Calculated properties

DFT (PBEsol) predicts that rhombohedral BrClK2 (space group #166) (+0.5% (0001) biaxial strain) has a lowest zone-centre optic mode frequency (negative when imaginary) of 84.95 cm⁻¹.

DFT (PBE) predicts that a sheet of Ga2SeTe2 has a lowest zone-centre optic mode frequency (negative when imaginary) of -42.28 cm⁻¹.

MACE-MPA-0 (machine-learned potential) gives trigonal Al3Ga2N6Y (space group #156) a lowest zone-centre optic mode frequency (negative when imaginary) of 75.37 cm⁻¹.

DFT (PBEsol) predicts that rhombohedral Al2AsP (space group #160) (-1.2% (0001) biaxial strain) has a lowest zone-centre optic mode frequency (negative when imaginary) of 83.70 cm⁻¹ and an average high-frequency dielectric constant of 8.857.

DFT (PBEsol) predicts that sinoite (N2OSi2) (uniaxial [001] strain of +2%) has a lowest zone-centre optic mode frequency (negative when imaginary) of 160.4 cm⁻¹, an average high-frequency dielectric constant of 3.388 and a static refractive index n(0) averaged over directions of 1.841. As measured, unstrained N2OSi2 (Cmc21) has a refractive index of 1.74 (at 589 nm, least principal value).

GFN1-xTB (tight binding) predicts that Sn2GeSi5 (space group Cm) has a lowest zone-centre optic mode frequency (negative when imaginary) of 21.14 cm⁻¹.

EAM (force field) gives orthorhombic MoW (space group #65) (uniaxial [001] strain of -0.8%) a lowest zone-centre optic mode frequency (negative when imaginary) of 154.7 cm⁻¹.

PET-OMat-S (machine-learned potential) predicts that orthorhombic GeNiTiV (space group #31) has a lowest zone-centre optic mode frequency (negative when imaginary) of 65.51 cm⁻¹.